Formula	Symmetry	Case	Method	Calculated energy band gap [eV]	experiment
B2 AuMg	-	(001) in-plane biaxial strain of +2.25%	HSE12+SOC	0.00	-
tin sesquioxide	P2_1/c	(001) in-plane biaxial strain of -2.25%	hybrid DFT (HSE06)	2.15	-
Fe1 Rh2 Ti3	P4/mmm	-	HSE03	0.00	-
ordered Sr0.75Ca0.25Se2	P2	-	PBE0	2.15	-
Ni1 Si4 Ti1	R-3m	-0.75% [11-20] uniaxial strain	DFT-PBEsol	0.00	-
BaGaAs	P3m1	on the lattice of BaGaSb	HSE12s	0.67	-
hcp Co	P63/mmc	+3% shear strain between [1-100] and [0001]	AM05	0.00	unstrained Co (P63/mmc): band gap = 0 eV (a metal, no gap)
ordered Cs0.5Rb0.5Br	P4/mmm	-	hybrid DFT (HSE06)	5.43	-
ordered Mg0.75Cd0.25Te	P-43m	-	hybrid DFT (HSE06)	2.71	Mg0.75Cd0.25Te (alloy, F-43m): band gap = 2.8 eV (film)
Ag1 Al1 In4 Se8	P-42m	-	DFT (r2SCAN)	0.81	-
N1 Ta1 V2	C2/m	-	mBEEF	0.00	-
Ba1 Br1 H1 O1	P6_3mc	with the lattice vectors of SrHOBr	vdW-DF2	4.69	-
Y3AlSe2	C2/m	-	DFT-PBEsol	0.00	-
Bi1 K1 Mg1	P4/nmm	-	MN15-L	0.59	band gap = 0.02 eV (single crystal, 5.2 K, scanning tunnelling spectroscopy)
Ag1 F6 Ge1 Tl1	P312	(0001) in-plane biaxial strain of -3%	DD-r²SCANH	7.71	-
Ag1 As1 Eu4	Cmmm	-	optB88-vdW+U	0.00	-
Ga1 P1 S1 Se3	P1	with the lattice vectors of GaAsSSe3	PBE0	3.53	-
HgMg3Te4	Amm2	+1% uniaxial strain along [001]	hybrid DFT (HSE06)	1.70	-
In1 S1 Sc2	C2/m	-	hybrid DFT (HSE06)	0.00	-
C2 Nb2 Zr1	Immm	-	MS1	0.00	-
Al2 Pt4 Ti1 Y1	P-6m2	-	hybrid DFT (HSE06)	0.00	-
tetragonal germanium(IV) sulfide	I-42d	with the lattice vectors of SiS2	hybrid DFT (HSE06)	3.52	unstrained GeS2 (amorphous): optical gap = 3.2 eV (298 K, approximate)
C1 Hf1 Nb2	Cmmm	-	DFT-PBEsol	0.00	-
ordered Mg0.5Hg0.5I	P6_3/mmc	-	vdW-DF3-opt2	2.67	-
As2 Co1 La1 Ni1	I-4m2	-	PBEsol+DMFT	0.00	-
Pt4 Rh3 Ru1	P4/mmm	with the lattice vectors of RuRh3Al4	HSE12	0.00	-
ε-NiIn	P6/mmm	-	hybrid DFT (HSE06)	0.00	-
ordered Mg0.125Hg0.875S0.125Se0.875	P3m1	-	DFT (r2SCAN)	0.00	-
indium monoselenide	Pnnm	-	TASK	1.74	InSe (γ): band gap = 1.25 eV (direct, bulk)
zirconium(IV) nitride	R-3m	-	DFT (r2SCAN)	1.38	Zr3N4 (phase not stated): band gap = 2.2 eV (approximate value)
NiAs-type niobium monosulfide	P6_3/mmc	(10-10) in-plane biaxial strain of -3%	DFT (r2SCAN)	0.00	-
Cu3 O1	P-31m	under 3 GPa	AM05	0.00	-